At the PBE level, NaYbS2 (R-3m) shows a volume of 22.1 Å³/atom. Measurements on it find a volume of 22.07 Å³/atom (diffraction).

According to PBEsol, cubic WO₃ has a lowest optical phonon at the zone centre (negative if imaginary) of -257.0 cm⁻¹ and a mean electronic relative permittivity of 9.721. When WO3 (P21/c) is measured, the electronic permittivity is 5 (300 K).